Simulation summary

1. β-Sb2O3 (100): DFT-r2SCAN surface energy 0.1 J/m2
2. C2 Y3 (10-1) (space group C2/m, #12): DFT-r2SCAN surface energy 1.0 J/m2
3. Fe3Al2Si4 (space group Cmcm), (010) surface, no spin: DFT-r2SCAN surface energy 1.9 J/m2
4. Cd1 Fe1 Rh2 (space group P4/mmm, #123): DFT-r2SCAN formation energy -0.2 eV/atom
5. B4 Ti1 Y1 (space group Pbam, #55): DFT-r2SCAN volume 11 Å³/atom
6. Al2 C1 S1 (space group I-42d, #122): r2SCAN+rVV10 shear modulus 74 GPa, Young's modulus 186 GPa
7. Ba2 Cu1 O6 Os1 (space group I4/m, #87), double counting: following, kelvin: 600: r2SCAN+DMFT at 600 K magnetic ions' share of the states at the poorer edge of the gap by DMFT, taken as 0 if there is no gap or a wide band sets it 0.00 %
8. RbTbO2 (space group R-3m): r2SCAN+rVV10 (remark: 4f moments left out) net magnetic moment 0.0 μB/atom
9. gamma-MgH2 (space group Pbcn): DFT-r2SCAN bulk modulus 51 GPa; vs expt.: bulk modulus 44 GPa (295 K)
10. Ga1 O4 Ru1 (space group P2/c, #13): DFT-r2SCAN bulk modulus 223 GPa
11. As2 Co1 Mn2 Rh1 (space group Pm, #6): DFT-r2SCAN net magnetic moment 1.1 μB/atom
12. Li5 Se8 Zr3 (space group R-3m, #166): r2SCAN+rVV10 net magnetic moment 0.0 μB/atom
13. B2 Mn2 Sc1 (space group I4/mmm, #139): DFT-r2SCAN density 5.33 g/cm³, energy above competing phases 53 meV/atom, cohesive energy 5.06 eV/atom, states at Fermi level 0.39 per eV per atom
14. Co3 Fe1 Ni3 (space group I4mm, #107): DFT-r2SCAN net magnetic moment 1.5 μB/atom
15. YAl2Si2 (space group P-3m1): derived from the RPA on the volume (on r2SCAN's orbitals) density by the RPA 3.30 g/cm³
16. C1 Mn2 Zn1 (space group P6_3/mmc, #194): PBEsol+DMFT at 600 K with a fixed double counting magnetic ions' share of the states at the poorer edge of the gap by DMFT, taken as 0 if there is no gap or a wide band sets it 0.00 %
17. Ga2 Ge1 S1 (space group I-42d, #122): DFT-r2SCAN density 4.59 g/cm³, energy above competing phases 9 meV/atom, cohesive energy 3.50 eV/atom
18. Li1 O5 Sc4 (310) (space group I4/m, #87): DFT-r2SCAN work function 2.6 eV
19. Cl1 Cs3 O1 (space group P6_3/mmc, #194): DFT-HSE06 computed band gap 3.0 eV
20. Hg1 O4 W1 (space group C2/c, #15): r2SCAN+U net magnetic moment 0.0 μB/atom
21. ordered SnTe0.75S0.25 (space group P2/c, #13): r2SCAN+rVV10 volume 31 Å³/atom
22. Co3 Si1 (space group P6_3/mmc, #194): DFT-r2SCAN volume 11 Å³/atom
23. ErSi (space group Cmcm): DFT-r2SCAN (remark: 4f moments left out) net magnetic moment 0.0 μB/atom
24. phi-Mn3Al10 (0001): DFT-r2SCAN surface energy 1.4 J/m2